DFT-PBEsol run on VRuSi (F-43m) finished: a-axis lattice constant = 5.657 angstrom, mass density = 6.607 g/cm^3, avg. NN distance rNN = 2.450 angstrom
HSE06@PBE run on wurtzite ZnO, uniaxially strained by -2% along [0001] finished: calculated energy gap = 2.62 eV [expt.: unstrained ZnO (wurtzite, P63mc): band gap 3.37 eV]
DFT (LDA) run on fluorite-type PtGa2, (110) plane strained biaxially by -2% finished: mean atomic volume = 16.7 A^3/atom [expt.: unstrained PtGa2 (Fm-3m): volume 17.21 Å³/atom (diffraction)]
DFT-PBEsol run on AlCu3 (P-6m2) finished: basal-plane ρλ = 11.28 10⁻¹⁶ Ω m², c-axis resistivity–mean free path product = 9.651 10⁻¹⁶ Ω m²